TaAl2 [P6222] / PET-OMat-S (machine-learned potential) / frequency of the lowest Γ-point optical mode (negative values denote imaginary frequencies): -76.64 cm-1
tungsten(IV) selenide (WSe2), freestanding sheet / PBE / ionization potential: 5.10 eV
Ga4I7 [R-3m] / SCAN (remark: doubtful: it includes the strain energy of another functional's geometry) / enthalpy of formation: -0.51 eV per atom
TiZrSc4Ba2O12 [Pm] / PBEsol / ⟨d⟩ from the Ti site to its 8 NNs: 2.301 Å
Ga4AlP4As [Imm2], -1.6% biaxial strain in the (001) plane / PBEsol / hole conductivity effective mass (directional harmonic mean): 0.214 m_e / strain energy E_s: 4.730 meV atom⁻¹ / average in-plane normal stress (+ tensile, − compressive): -2.245 GPa
PbSi2N4 [I-42d] / LDA / hole conductivity effective mass (directional harmonic mean): 3.314 m_e
KCsNO8Br [I-4m2] / SevenNet-0 (machine-learned potential) / atomic volume: 18.0 Å³ per atom
NiPt [Imm2] / MACE-MPA-0 (machine-learned potential) / enthalpy of formation: -0.07 eV per atom; vs expt.: NiPt (P4/mmm): formation enthalpy -19 kJ/mol (298 K, calorimetry)